Calculated properties

formula & symmetry & system & theory & aqueous decomposition free energy ΔG$_{pbx}$ at 0.8 V and pH 0 [eV atom⁻¹] & atomic fraction lost to dissolution or gas evolution at pH 0 and 0.8 V (excluding O and H) [%] & V(O-containing solid products)/V(parent) at pH 0, E = 0.8 V \\
\hline
Pd3Te2 & R32 & pH: 0 & a Pourbaix diagram (r2SCAN, with tabulated energies of ions and oxides) & 0.26 & 100 & 0.0 \\